With DFT-PBEsol, we obtain for Co2InSb in Fm-3m (at 4 GPa) a density of states within about 0.2 eV of the Fermi level of 0.925 states/eV per atom, a mean Fermi velocity of 2.274 10⁵ m/s, a spin polarisation near the Fermi level of -61.59 % and a largest spin moment on one atom of 0.678 μB. With PET-MAD-S 1.6 (machine-learned potential), we obtain for ordered TiSi0.625Ge0.375 in P2/m (+3% equibiaxial strain in (001)) a volume of 15.5 Å³ per atom. With HSE06@PBE, we obtain for CsRbAl2Cl6 in F-43m a calculated smallest direct gap of 3.329 eV. Calculations on SiO2 in P1 (-0.5% equibiaxial strain in (001)) with HSE06@PBE yield a calculated smallest direct gap of 7.501 eV. As measured, unstrained SiO2 (P42/mnm) has an optical gap of 8.75 eV (single crystal, 290 K, optical absorption threshold). With rev-vdW-DF2, we obtain for rhombohedral graphite (C) in R-3m (starting from the C2/m structure) a volume of 8.7 Å³ per atom. Measurements on it find a volume of 8.74 Å³/atom (diffraction). With MS2, we obtain for Cs2Ca2Cl3Br3 in Pmm2 a calculated band gap of 5.44 eV. Calculations on TaTiN in P4/nmm (+1% biaxial strain in the (100) plane, other dimensions held) with DFT-PBE yield a density of states within about 0.2 eV of the Fermi level of 0.993 states/eV per atom. With DFT-PBEsol, we obtain for MgCdZnTe3 in P3m1 a mean electron effective mass of 0.09 electron masses. With DFT-PBE, we obtain for SiC in P3m1 a hole mass (harmonic mean over directions) of 0.566 m_e. In experiments on SiC (6H, P63mc), the hole mass is 1 m_e. Calculations on Li2NiHfS4 in P2/m with DFT-HSE06 yield a calculated smallest direct gap of 1.477 eV. With DFT (LDA), we obtain for Sc2Ge2Te5 in P-3m1 (+1% biaxial strain in the (0001) plane) a calculated band gap of 0.70 eV. With DFT-r2SCAN, we obtain for PtPdNi2Ge4 in Pm (-1% biaxial strain in the (001) plane) a calculated band gap of 0.00 eV. Calculations on TaMo5 in P2/m with DFT (LDA) yield a density of states within about 0.2 eV of the Fermi level of 0.513 states/eV per atom. With DFT-PBEsol, we obtain for NaInSi2O6 in C2/c a formation energy of -2.41 eV per atom. Calculations on Ag2Co2AlGaO6 in Pmm2 with DFT-PBE (remark: not the ground state) yield a net magnetic moment of 0.51 μB per atom. With Tersoff (force field), we obtain for ordered Ge0.25Si0.75 in R3m (-0.75% equibiaxial strain in (0001)) a volume of 20.4 Å³ per atom.